We ran N12 on CrGeO4(1 1 0) in I41md (slab thickness = 8.8 Å) (remark: doubtful: it includes the strain energy of another functional's geometry) and found that its surface energy γ is 0.98 J m-2.
We ran DFT-r2SCAN on the (0 0 1) facet of americium iodide (AmI2) in P21/c (slab thickness = 7.6 Å) and found that its magnetization M is 2.33 μB per atom.
When calcium yttrium sulfide (CaYS2) in C2/m is calculated with DFT-HSE06, the density of states within about 0.4 eV of the Fermi energy is 0.301 states/eV per atom, the shear modulus (VRH average) is 52.63 GPa, the aggregate Young's modulus Y (VRH) is 129.0 GPa, the Poisson's ratio (Hill) is 0.226, the polycrystalline longitudinal sound velocity is 6.345 km s⁻¹ and the S-wave velocity of the polycrystalline material is 3.777 km s⁻¹.
We ran r²SCAN+SOC on ordered Zr1.5Ti1.5TaSi4 in Pm and found that its density of states within about 0.4 eV of the Fermi energy is 0.454 states/eV per atom.
When intermetallic Rh3In(1 0 0) in I4/mmm (slab thickness = 5.9 Å) is calculated with r²SCAN+SOC, the vacuum work function is 4.80 eV.
We ran r²SCAN+rVV10 on neutral Sn on the Se site (Sn_Se) (site 5 of 5) in ordered ZrSnS1.5Se2.5 in P3m1 (supercell size: 36 atoms) (remark: doubtful: the moment doesn't fit the electron count, so bands are partly filled on this k-mesh) and found that its calculated max. energy gap near EF is 0.222 eV and its calculated energy gap between occupied and unoccupied states is 0.000 eV.
When the (1 0 0) facet of magnesium hafnium nitride (MgHf4N5) in I4/m (slab thickness = 10.6 Å) is calculated with DFT-HSE06, the density of states within about 0.2 eV of the Fermi energy is 0.278 states/eV per atom.
We ran DFT-HSE06 on Te-site Se (Se_Te) in zirconium copper telluride (Zr6CuTe2) in P31m (1 out of 12) and found that its substitution energy is -0.39 eV.
We ran DFT-r2SCAN on Mn-site Al (Al_Mn) in radium manganese oxide (RaMn2O3) in C2/m (1 out of 12) and found that its lattice parameter along the a axis is 5.680 angstrom, its unit cell dimension b is 10.87 angstrom, its cell parameter along the c axis is 3.709 angstrom, its mean distance between the dopant and its 5 nearest neighbours is 1.905 angstrom and its volume change per atom is -0.257 %.
We ran MACE-MPA-0 (machine-learned potential) on V substituting for Ti (next to 8 Al, 1 Ta and 3 Ti) in Ti5TaAl6 in Cmmm (1 in 15) and found that its substitution energy is 0.53 eV.
We ran HISS on an ultrathin sheet of ordered In0.875Ga0.125Se0.625S0.375 in Pm (1L) and found that its calculated lowest direct bandgap is 2.842 eV and its hole effective mass (harmonic mean over directions) is 4.476 m0.
When Be substituting for Ni in Ni2GeO4 in Fd-3m (1 in 8) is calculated with DFT-PBEsol, the calculated max. energy gap near EF is 0.613 eV and the calculated energy gap between occupied and unoccupied states is 0.613 eV.
When a neutral Se vacancy in Rb2Ag2ZrSe2Te2 in C2 (36-atom cell, from the pure elements) is calculated with DFT-r2SCAN, the ΔEf is 3.47 eV.
When neutral H in an interstitial position (H_i) in AlBAs2 in P1 (24-atom supercell, referenced to the pure elements) is calculated with DFT-HSE06 (remark: doubtful: it includes the strain energy of another functional's geometry), the ΔEf is 1.59 eV.
When intermetallic Li5Tl2 in R-3m is calculated with WC, the density of states within about 0.4 eV of the Fermi energy is 0.353 states/eV per atom.
We ran DFT-HSE06 on intermetallic Ag3PtAu4Al8 in P1 and found that its calculated electronic band gap is 0.00 eV.
We ran DFT-r2SCAN on Ba-site Lu (Lu_Ba) in barium copper oxide (BaCu3O4) in Cmmm (1 out of 4) (remark: doubtful: the moment doesn't fit the electron count, so bands are partly filled on this k-mesh) and found that its total spin moment ms of the cell is 3.895 μ_B and its max. atomic spin moment ms is 0.558 μ_B.
We ran MS-B86bl on intermetallic ZrAu2Al(10-10) in P63/mmc (slab thickness = 3.8 Å) and found that its vacuum work function is 3.86 eV.
We ran DFT-HSE06 on a neutral Mg vacancy (V_Mg) in intermetallic MgScPd4Sn2 in R-3m (supercell size: 32 atoms) and found that its density of states within about 0.4 eV of the Fermi energy is 0.363 states/eV per atom.
Experimentally, bulk AuSn (B8_1, P63/mmc) has a band gap of 0 eV (a metal, no gap). We ran HISS on intermetallic AuSn(1 0 0) in Pnma (slab thickness = 13.0 Å) and found that its calculated electronic band gap is 0.00 eV.
When MgTe (P63mc) is measured, the volume is 33.00 Å³/atom (diffraction). We ran PET-MAD-S 1.6+D3(BJ) (machine-learned potential) on magnesium telluride (MgTe) in R-3m and found that its volume per atom is 32.3 Å³/atom.
When Ge substituting for C in Si2C in I41/amd (1 in 10) is calculated with DFT (LDA), the density of states within about 0.4 eV of the Fermi energy is 0.155 states/eV per atom.
We ran vdW-DF-cx on a (001)-oriented film of intermetallic Y3Cu2Zn4 (~8 Å thick, indexed on the ordered crystal's axes, outermost Y replaced by La) and found that its density of states within about 0.2 eV of the Fermi energy is 1.021 states/eV per atom.
We ran DFT-r2SCAN on Hf-site Ti (Ti_Hf) (3-fold site) in BiHf4AsP2 in P-6m2 (1 out of 16) and found that its substitution energy is 0.12 eV.